Computed values

With MACE-MPA-0 (machine-learned potential), we obtain for trigonal Cd4SSeTe2 [P3m1] a V/N of 32.5 Å³ per atom.
As measured, Hg2NBr (phase not stated) has a formation enthalpy of 15 kcal/mol. With PBE+D4, we obtain for Hg2NBr [R3m] an enthalpy of formation of 0.38 eV per atom.
With DFT (PBEsol), we obtain for cubic K2TaNbO6 [Fm-3m] (remark: doubtful: two programs disagree under PBEsol) a lowest zone-centre optic mode frequency (negative when imaginary) of -116.2 cm^-1.
Calculations on trigonal GaAl2Sb3 [P3m1] (ε_[0001] = -1.2%, uniaxial) with DFT (PBE) (remark: without LO-TO splitting) yield a highest Γ-point phonon frequency of 318 cm^-1.
Calculations on tetragonal Mn2Fe2CoNi3 [P4mm] (under 20 GPa pressure) with MEAM (force field) yield a V/N of 10.5 Å³ per atom.
Calculations on tetragonal BaNi2As2 [I4/mmm] (+2.4% uniaxial strain along [110]) with MACE-MPA-0 (machine-learned potential) yield a V/N of 20.3 Å³ per atom.
With GLLB-SC, we obtain for Ge2As2Te5 [P-3m1] (+3% uniaxial strain along [11-20]) (remark: doubtful: the k-points may have missed a band edge, or a crossing of bands) a hole effective mass (harmonic mean over directions) of 0.062 m_0.
Calculations on hexagonal K6ZnTe4 [P6_3mc] (under biaxial strain of +2% in the (0001) plane) with DFT (PBE) yield an electron effective mass m* of 0.27 m_0.
With rev-vdW-DF2, we obtain for cubic ordered NaBr0.75Cl0.25 [Pm-3m] (under 1.5 GPa pressure) a hole effective mass (harmonic mean over directions) of 0.971 m_0.
Calculations on alpha-Hg2MoO4 with r2SCAN+rVV10 yield a V/N of 16.1 Å³ per atom.
Measurements on unstrained Li2La2Ti3O10 (I4/mmm) find a = 3.83, c = 26.56 Å (powder X-ray diffraction). With DFT (PBEsol), we obtain for Ruddlesden–Popper Li2La2Ti3O10 (under biaxial strain of +1% in the (110) plane) a lattice parameter a of 3.843 Å, a lattice parameter c of 26.51 Å, a density of 5.049 g/cc, a mean nearest-neighbor separation of 1.982 Å, a minimum first-shell distance around Ti of 1.778 Å and a maximum first-shell bond length around titanium of 1.964 Å.
With DFT (PBEsol), we obtain for corundum-type Ti2O3 [R-3c] ((0001) plane strained biaxially by +3%, remaining dimensions unchanged) a mean nearest-neighbor separation of 2.052 Å, a minimum first-shell distance around O of 2.052 Å and a maximum first-shell bond length around oxygen of 2.083 Å.
In experiments on Bi (R-3m), the density is 9747 kg/m³. Calculations on simple cubic Bi with r2SCAN meta-GGA yield a lattice parameter a of 3.256 Å, a density of 10.05 g/cc and a mean nearest-neighbor separation of 3.256 Å.
In experiments on unstrained Ti5Ga4 (Ti5Ga4 type, P63/mcm), a = 7.861, c = 5.452 Å. Calculations on Ti5Ga4 [P63/mcm] (+2% uniaxial strain along [0001]) with r2SCAN meta-GGA yield a lattice parameter a of 7.797 Å, a lattice parameter c of 5.507 Å, a density of 5.936 g/cc, a mean nearest-neighbor separation of 2.647 Å, a minimum first-shell distance around Ga of 2.606 Å and a maximum first-shell bond length around gallium of 2.852 Å.
In the lab, KBe2BO3F2 (R32) shows a volume of 11.78 Å³/atom (diffraction). Calculations on rhombohedral KBe2BO3F2 [R32] with r2SCAN meta-GGA yield a V/N of 11.6 Å³ per atom.
Calculations on tetragonal InAl2P2As [I-4m2] with GFN1-xTB (tight binding) yield a V/N of 22.9 Å³ per atom.
With GFN1-xTB (tight binding), we obtain for rhombohedral ordered Ge0.25Si0.75 [R3m] (under biaxial strain of -1.5% in the (0001) plane) a computed direct gap E_g,dir of 0.908 eV.
With MACE-MPA-0 (machine-learned potential), we obtain for CoPt2NiSi4 [Pm] (-2% uniaxial strain along [001]) a V/N of 13.5 Å³ per atom.
With DFT (PBEsol), we obtain for cubic Li2AgBi [F-43m] a computed bandgap energy of 0.00 eV.
Calculations on orthorhombic CdIn2S4 [Ama2] with TPSS (remark: doubtful: it includes the strain energy of another functional's geometry) yield an E − E(I-4 ordering) of 18.17 meV per atom.
Calculations on Ga4AlP4As [Imm2] (-0.8% biaxial strain in the (001) plane) with DFT (PBEsol) yield a hole effective mass (harmonic mean over directions) of 0.212 m_0, a total energy per atom referenced to zero strain of 1.207 meV per atom and a mean biaxial stress (tension positive) of -1.091 GPa.
Calculations on Pt3NiGe2Si2 [Pm] (+2.4% biaxial strain in the (001) plane) with DFT (PBE) yield an average DOS within approximately ±0.2 eV of the Fermi level of 0.273 states/eV per atom, a total energy per atom referenced to zero strain of 11.59 meV per atom and a mean biaxial stress (tension positive) of 4.921 GPa.
With DFT-LDA, we obtain for Ag2InGaTe4 [Fmm2] (+3.6% uniaxial strain along [010], other dimensions held) a mean nearest-neighbor separation of 2.699 Å, a minimum first-shell distance around In of 2.831 Å and a maximum first-shell bond length around indium of 2.858 Å.
Calculations on tetragonal ordered Mg0.5Zn0.5O [P-4m2] with PET-OMAD-S (machine-learned potential) yield a V/N of 11.9 Å³ per atom.